PBE+D3(BJ) run on HfZrS₃Se in Pm finished: length of lattice vector a = 5.846 Å, b-axis lattice constant = 3.644 Å, unit-cell edge length c = 6.307 Å
PBEsol run on MgAg₂SnS₄ (magnesium silver tin sulfide) in I4̄ finished: length of lattice vector a = 5.743 Å, unit-cell edge length c = 11.25 Å
r²SCAN run on Sr₂CuO₃ (distrontium cuprate) in Immm, (001) facet, 12.7 Å slab finished: WF = 2.0 eV
HSE06+D3(BJ) run on ordered K₀.₂₅Na₀.₇₅I in Pm3̄m, substitutional Te impurity at the I site (next to 6 Na), on 1 of 16 sublattice sites (remark: doubtful: differences from other cells or methods may come from unequal k-meshes, smearings or other settings) finished: calculated max. energy gap near EF = 2.674 eV, calculated gap between the highest occupied and lowest unoccupied levels = 1.122 eV
revPBE run on B₃NP₂ in Imm2, (100) facet, 9.0 Å slab finished: VBM depth below vacuum = 5.6 eV
r²SCAN run on Pd in Fd-3m, (001) surface, 6.6 Å film finished: nearest-neighbor distance averaged over all atoms = 2.619 Å, slab thickness between the outermost nuclei = 5.415 Å, minimum atomic pair distance r_min = 2.470 Å
PBE0@PBE run on LiO₄I in I4₁/a, freestanding sheet, 1-layer slab finished: VBM depth below vacuum = 10.2 eV
PET-OMAD-S (machine-learned potential) run on wurtzite AlN in P63mc, (10-10) surface, 8.1 Å film finished: surface formation energy = 2.2 J m⁻²
PBEsol run on Pb₂CO₃Br₂ in P4/mbm, substitutional Se impurity at the Br site (13-fold site), on 1 of 8 sublattice sites finished: substitution energy = 2.4 eV
PET-MAD-S 1.6+D3(BJ) (machine-learned potential) run on Bi₃SbSe₃Te₃ in Pm finished: formation energy per atom = -0.3 eV per atom
LDA run on ZrSnSe₄ (zirconium tin selenide) in P2/m, freestanding sheet, 1-layer slab finished: formation energy per atom = -0.8 eV per atom
HSEsol run on ordered Hf₀.₅Zr₀.₅Se₂ in C2/m, freestanding sheet, N = 2 layers finished: CBM depth below vacuum = 5.1 eV
HSEsol run on ordered SnS₁.₅Se₀.₅ in P3m1, substitutional As impurity at the S site (site 2 of 3), 1-in-12 doping, with +1% equibiaxial strain parallel to (0001) finished: calculated gap between the highest occupied and lowest unoccupied levels = 0.204 eV, total spin magnetic moment of the cell = 0.997 μB, maximum local spin moment = 0.236 μB
r²SCAN run on SnSi₁₃ (tin silicide) in R3, neutral Xe interstitial, 42-site supercell finished: maximum host-atom displacement Δr_max = 1.584 Å
PBEsol run on InGaP2 in R-3m, Ge substituting for P, 1 in 14 (remark: doubtful: it includes the strain energy of another functional's geometry) finished: substitution energy = 0.3 eV
MACE-MPA-0 (machine-learned potential) run on HfZrTi₂O₈ (hafnium zirconium titanium oxide) in Cmm2, neutral O-site vacancy (site 4 of 4), 24-atom host supercell, chemical potentials taken from the elemental phases finished: defect formation energy = 4.9 eV
PBEsol run on ScAlO3 in R3c, (11-20) surface, 5.1 Å film finished: surface formation energy = 1.5 J m⁻²
PBE run on Cd4Se2STe in Amm2 finished: theoretical density = 5.242 g/cm3, nearest-neighbor distance averaged over all atoms = 2.651 Å, length of lattice vector a = 4.413 Å, b-axis lattice constant = 8.833 Å, unit-cell edge length c = 12.47 Å, average distance between S and its 4 nearest neighbours = 2.623 Å
PBEsol run on intermetallic MoFeAl₆ in C2/m, (010) facet, 3.6 Å slab (remark: doubtful) finished: surface formation energy = 1.7 J m⁻²
r²SCAN run on cobalt triantimonide skutterudite, neutral Sb-site vacancy, 32-site supercell finished: average outward relaxation of the first-neighbor shell around the defect = 0.059 Å, maximum host-atom displacement Δr_max = 0.379 Å
HSE06@PBE run on SnGeSe2 in Cmc21, (110) surface, 8.3 Å film finished: VBM depth below vacuum = 4.9 eV
PBE run on WC-type molybdenum phosphide finished: length of lattice vector a = 3.242 Å, unit-cell edge length c = 3.193 Å, theoretical density = 7.250 g/cm3, nearest-neighbor distance averaged over all atoms = 2.460 Å, minimum atomic pair distance r_min = 2.460 Å; vs experiment: a = 3.23 Å (hP2), density 7.34 g/cm³
WC run on Co3PtGeSi3 in R3, Ga substituting for Co, 16.7% Ga finished: density of states within about 0.4 eV of the Fermi energy = 0.488 states/eV per atom
PBEsol run on ordered MoS₀.₅Se₁.₅ in P3m1, neutral S-site vacancy, 24-atom host supercell, chemical potentials taken from the elemental phases (remark: doubtful: it includes the strain energy of another functional's geometry) finished: defect formation energy = 3.4 eV
PBE run on FeYAsS in P4/nmm finished: length of lattice vector a = 4.449 Å, unit-cell edge length c = 7.990 Å, theoretical density = 5.285 g/cm3, nearest-neighbor distance averaged over all atoms = 2.529 Å, minimum atomic pair distance r_min = 2.398 Å
vdW-DF-cx run on ordered GeS₀.₅Se₀.₅ in Pmc2₁, freestanding sheet, 1-layer slab finished: VBM depth below vacuum = 4.7 eV; vs experiment: GeS0.5Se0.5 (alloy, Pnma): ionisation energy 5.6 eV (XPS)
PBEsol run on β-diniobium nitride, (101̄0) facet, 18.2 Å slab finished: WF = 3.9 eV
PBE run on GaB₄P₅ in Cm, substitutional Zn impurity at the B site (site 2 of 4), on 1 of 12 sublattice sites finished: calculated max. energy gap near EF = 0.470 eV, calculated gap between the highest occupied and lowest unoccupied levels = 0.000 eV
MACE-MPA-0+D3(BJ) (machine-learned potential) run on BiSb₃S₃Te₃ in Cm finished: volume per atom = 28 Å³/atom
WC run on intermetallic Zr₄PtZn, (100)-oriented film, ~11 Å thick ({001} of the parent tetragonal lattice), outermost Zr replaced by Hf finished: density of states within about 0.2 eV of the Fermi energy = 1.194 states/eV per atom
PBEsol run on Na₂CdSiO₄ in C222₁ finished: calculated max. energy gap near EF = 2.446 eV, calculated gap between the highest occupied and lowest unoccupied levels = 2.446 eV
PW91 run on Co₂NiSi₆ (cobalt nickel silicide) in P3̄m1 finished: density of states within about 0.4 eV of the Fermi energy = 0.228 states/eV per atom